DFT results

Ca5Sb2Te2 [Cmce] by r²SCAN+rVV10 → modulus of rigidity 24 GPa, modulus of elasticity 61 GPa
manganese antimonate [P-31m] by r²SCAN+rVV10 → V/N 12 Å³/atom [experimental value: volume = 12.16 Å³/atom (298 K, diffraction)]
Sc2SbS [R-3m] by r2SCAN → crystal density 4.75 g cm⁻³, ΔE vs. competing phases 75 meV/atom, crystal binding energy relative to isolated atoms 4.94 eV per atom, density of states at the Fermi energy 0.47 per eV per atom
LiMgInSe3 [Cm] by r²SCAN+rVV10 → calculated bandgap energy 2.1 eV
In4Sb3As [P-43m], Ag atom occupying an In lattice site by the study of a defect (r²SCAN+rVV10, against HSE06's band edges) → ΔHf of the defect at EF = E_VBM + Eg/2 in its most favorable growth limit 1.55 eV
MgZnS2 [I-42d] by r2SCAN → donor level depth EC − ED (hydrogenic model) 69.4 meV, donor Bohr radius 14.1 angstrom, effective static dielectric constant seen by a point charge 7.3
LuCu2Si2 [I4/mmm] by r2SCAN → V/N 15 Å³/atom
Ag2ZnSiTe4 [I-4] by r²SCAN+rVV10 → degree of elongation of the equilibrium particle shape 1.11, degree of flatness of the equilibrium particle shape 1, surface area fraction of the dominant form on the equilibrium crystal shape 65 %, weighted surface energy γ̄ (Wulff shape) 0.43 J/m^2, formation energy of a 5 nm nanoparticle -0.091 eV per atom, equilibrium morphology sphericity 0.92
Y4Al2O9 [P21/c], Mn on Al's site by r²SCAN, against HSE06's band edges → position of the defect's donor level below E_CBM 3.35 eV, acceptor ionisation energy (EA − EV) 3.44 eV, ionization energy of the deepest defect level, measured from the nearer band edge 2.69 eV, peak emission energy Eem of the defect 1.99 eV, classical energy barrier to non-radiative capture at the defect 0.73 eV
CdAlSbSe(11-20) [R3m] by the study of adsorption in HSE06 (starting from r²SCAN+rVV10's structures) → Ead of O using HSE06 -0.11 eV, Ead of S using HSE06 -0.31 eV, oxygen adsorption energy minus sulfur adsorption energy with the HSE06 hybrid functional 0.20 eV
Zr5Ge3B(10-10) [P63/mcm] by r2SCAN → surface energy per unit area 1.6 J/m^2
ScCoSi [Pnma] by PBEsol → bulk modulus K 152 GPa
Y2GaSe [P63/mmc], (10-10) surface by r²SCAN+rVV10 → surface energy per unit area 0.7 J/m^2
Ba6SrZr(BO3)6(11-20) [R-3] by band alignment in G0W0 (on r²SCAN's bands) (remark: about 1.2 eV more on a face of like energy) → ionisation energy of the most stable surface (G₀W₀) 5.57 eV, E_vac − E_CBM (G0W0, most stable face) -1.49 eV
Cd2ZnS3 [Cc] by HSE06 with spin-orbit coupling where it matters, at 300 K → HSE06 hole DOS mass 1.34 mₑ
GaZr4N3 [P63/mmc] by PBEsol → bulk modulus K 197 GPa
monoclinic lithium carbonate by r2SCAN → modulus of rigidity 27 GPa, modulus of elasticity 71 GPa
Ba2Y2O5 [C2/m], carriers: electrons by HSE06 with spin-orbit coupling where it matters, over all directions → electron band mass 0.71 mₑ
LaZn3Si(112) [I4mm] by r2SCAN (remark: on the Si side of (112), C next to La, H to La and Si) → DFT-r2SCAN reaction barrier for CH4 dissociation from the adsorbed molecular precursor 1.49 eV, r2SCAN CH4(g) dissociative chemisorption barrier 1.263 eV, CH4 dissociation TS energy (r2SCAN) 1.26 eV
Mg2Mn2Nb2O9 [P-3c1] by HSE06 → net magnetization 0.0 μ_B/atom
Mg5Te4S [I-4], neutral Mg vacancy defect by r²SCAN+rVV10 → change in net magnetic moment per vacancy 2 μB
VFeB [Pnma] by r2SCAN → V/N 10 Å³/atom
La4Au2O [Cmce] by r²SCAN+rVV10 → modulus of rigidity 21 GPa, modulus of elasticity 57 GPa
Ca6Ge2O [P21/c], H interstitial by the study of a defect in HSE06 (with r²SCAN's lattice and size correction) → depth of the defect donor level from the conduction band edge (HSE06 hybrid functional) 0.04 eV, EA − E_VBM of the defect (HSE06) 0.80 eV, HSE06 trap depth of the deepest defect level, relative to the nearest band edge 0.04 eV, E_f(H_i⁺, EF = E_VBM) from HSE06 referenced to H2(g) -0.58 eV
spinel tin nitride by HSE06 → calculated bandgap energy 1.8 eV [experimental value: band gap = 1.55 eV (γ, spinel)]
Hf2AlN MAX phase, neutral Al vacancy defect by r2SCAN → change in net magnetic moment per vacancy 0.00 μB
Hg3Cd8OsTe12 [P1], (011) surface by r²SCAN+rVV10 → surface energy per unit area 0.4 J/m^2
Pd2BiTe(10-10) [P-6m2], slab: large by RPBE → oxygen adsorption energy calculated with the RPBE functional 1.99 eV, E_ads of CO (RPBE) -0.79 eV, difference in adsorption energy (O minus CO) calculated with the RPBE functional 2.78 eV
wurtzite ZnSe [P63mc] by r2SCAN → bulk modulus K 65 GPa [experimental value: ZnSe (F-43m): bulk modulus = 62.5 GPa]
MnAu3(BrO3)6 [P-1] by r2SCAN → V/N 16 Å³/atom
NaCa8Mn15Sb16 [Cm] by r²SCAN+rVV10 → formation enthalpy -0.6 eV per atom
Ag2MgSiSeS3 [Cm] by evGW0 from r²SCAN → Eg^dir (evGW₀) 2.92 eV